First-principles data

| formula | space group | functional | remark | result | experiment |
|---|---|---|---|---|---|
| Mo3TcV4 | I4/mmm | the RPA on formation and cohesion (on r2SCAN's orbitals) | - | formation energy by the RPA -0.19 eV per atom | - |
| Al2PtY | Cmcm | the RPA on formation and cohesion (on r2SCAN's orbitals) | - | formation energy by the RPA -1.06 eV per atom; cohesive energy by the RPA 5.13 eV per atom | - |
| Pt7Zn | Fm-3m | the RPA on formation and cohesion (on r2SCAN's orbitals) | - | formation energy by the RPA -0.21 eV per atom; cohesive energy by the RPA 5.23 eV per atom | - |
| Au5Ba3Mg | P-62m | the RPA on formation and cohesion (on r2SCAN's orbitals) | - | formation energy by the RPA -0.67 eV per atom; cohesive energy by the RPA 3.25 eV per atom | - |
| kagome FeSn | - | the RPA on formation and cohesion (on r2SCAN's orbitals) | from white Sn | formation energy by the RPA -0.05 eV per atom | - |
| Nb3N5 | Cmcm | the RPA on formation and cohesion (on r2SCAN's orbitals) | - | formation energy by the RPA -0.82 eV per atom; cohesive energy by the RPA 6.41 eV per atom | - |
| Ga2GeNi3 | P-6m2 | the RPA on formation and cohesion (on r2SCAN's orbitals) | - | formation energy by the RPA -0.36 eV per atom; cohesive energy by the RPA 4.04 eV per atom | - |
| hexagonal close-packed Rh | - | the RPA on formation and cohesion (on r2SCAN's orbitals) | - | formation energy by the RPA 0.03 eV per atom; cohesive energy by the RPA 5.62 eV per atom | Rh (Fm-3m): cohesive energy 138 kcal/mol, or 5.98 eV per atom (298 K) |
| Zr3WOs3 | R-3 | the RPA on formation and cohesion (on r2SCAN's orbitals) | from hcp Zr | formation energy by the RPA -0.37 eV per atom | - |
| Lu6Hf3N10 | C2/m | the RPA on formation and cohesion (on r2SCAN's orbitals) | - | formation energy by the RPA -1.78 eV per atom; cohesive energy by the RPA 6.57 eV per atom | - |
| γ-N4Si3 | Fd-3m | the RPA on formation and cohesion (on r2SCAN's orbitals) | - | formation energy by the RPA -1.07 eV per atom; cohesive energy by the RPA 5.71 eV per atom | formation enthalpy -1.149 eV/atom (powder, oxide melt drop solution calorimetry); N4Si3 (hexagonal): cohesive energy 5.93 eV per atom (atomization energy from thermochemical data at 298 K) |
| C15 Mo2Zr | Fd-3m | the RPA on formation and cohesion (on r2SCAN's orbitals) | from hcp Zr | formation energy by the RPA -0.13 eV per atom | formation enthalpy -17.4 kJ/mol (powder, high-temperature direct synthesis calorimetry) |
| L10 FePt | P4/mmm | the RPA on formation and cohesion (on r2SCAN's orbitals) | - | formation energy by the RPA -0.36 eV per atom; cohesive energy by the RPA 5.26 eV per atom | formation enthalpy -45.9 kJ/mol (give or take 0.02) |
| Ni7Te4 | Immm | the RPA on formation and cohesion (on r2SCAN's orbitals) | - | formation energy by the RPA 0.00 eV per atom; cohesive energy by the RPA 3.51 eV per atom | - |
| tetragonal InTe | I4/mcm | the RPA on formation and cohesion (on r2SCAN's orbitals) | from fcc In | formation energy by the RPA -0.38 eV per atom | formation enthalpy -17.2 kcal/mol (298 K) |
| rock-salt YSb | Fm-3m | the RPA on formation and cohesion (on r2SCAN's orbitals) | - | formation energy by the RPA -1.37 eV per atom; cohesive energy by the RPA 4.87 eV per atom | formation enthalpy -249.3 kJ/mol (powder, high-temperature direct synthesis calorimetry), cohesive energy 911 kJ/mol, or 4.72 eV per atom (heats of formation) |